{"compound": "Na2CaLaV4O10F2", "space_group": "Pm", "method": "DFT-r2SCAN", "volume [Å3/atom]": 11.1}
{"compound": "Ni4Co3V9B18N18Cl32", "space_group": "P3m1", "method": "r2SCAN+rVV10", "volume [Å3/atom]": 16.6}
{"compound": "Li2CoSn5", "space_group": "I212121", "method": "DFT-r2SCAN", "volume [Å3/atom]": 23.3}
{"compound": "CsFeO2", "space_group": "I-42d", "method": "r2SCAN+U", "volume [Å3/atom]": 18.5}
{"compound": "ThCo2", "space_group": "Cmmm", "method": "DFT-r2SCAN", "volume [Å3/atom]": 18.6}
{"compound": "Ta2Ir5Si", "space_group": "P-4m2", "method": "DFT-r2SCAN", "volume [Å3/atom]": 15.4}
{"compound": "FeOs2Al2", "space_group": "I4/mmm", "method": "DFT-r2SCAN", "volume [Å3/atom]": 13.6}
{"compound": "VMo2S4", "space_group": "C2/m", "experiment": "volume = 16.03 Å³/atom (diffraction)", "method": "DFT-r2SCAN", "volume [Å3/atom]": 16.5}
{"compound": "Mg4Mn3Ga3", "space_group": "Im-3", "method": "DFT-r2SCAN", "volume [Å3/atom]": 17.6}
{"compound": "Mg2Al2O5", "space_group": "Cm", "method": "DFT-r2SCAN", "volume [Å3/atom]": 9.3}
{"compound": "Mg9Mn6V5O20", "space_group": "I-4m2", "method": "r2SCAN+U", "volume [Å3/atom]": 10.0}
{"compound": "lanthanum monofluoride", "space_group": "I4/mmm", "method": "DFT-r2SCAN", "volume [Å3/atom]": 21.0}
{"compound": "NiTi5P2S4", "space_group": "Pmma", "method": "DFT-PBEsol", "volume [Å3/atom]": 15.2}
{"compound": "CoCu2As4", "space_group": "P2/c", "system": "spin-unpolarized", "method": "r2SCAN+rVV10", "volume [Å3/atom]": 16.6}
{"compound": "Ba2Sm2ZnNiMnFeO10", "space_group": "P-4m2", "method": "r2SCANh", "volume [Å3/atom]": 13.0}
{"compound": "TiV2Al", "space_group": "F-43m", "method": "DFT-r2SCAN", "volume [Å3/atom]": 15.2}
{"compound": "manganese(III) oxychloride", "space_group": "P2_1/m", "method": "r2SCAN+rVV10", "volume [Å3/atom]": 16.4}
{"compound": "CoAl2Ge", "space_group": "C2/m", "system": "spin-unpolarized", "method": "DFT-r2SCAN", "volume [Å3/atom]": 14.2}
{"compound": "BiWO4", "space_group": "Pna2_1", "method": "r2SCAN+U", "volume [Å3/atom]": 13.8}
{"compound": "InGaS3", "space_group": "Pnnm", "method": "r2SCAN+rVV10", "volume [Å3/atom]": 22.3}
{"compound": "Pb2ZrO5", "space_group": "P21/c", "method": "r2SCAN+rVV10", "volume [Å3/atom]": 14.2}
{"compound": "GaSbSe", "space_group": "P3m1", "method": "r2SCAN+D4", "volume [Å3/atom]": 27.4}
{"compound": "Pd2HfO6", "space_group": "Pnnm", "method": "DFT-r2SCAN", "volume [Å3/atom]": 11.2}
{"compound": "Th2CuIn", "space_group": "Fm-3m", "method": "DFT-r2SCAN", "volume [Å3/atom]": 26.3}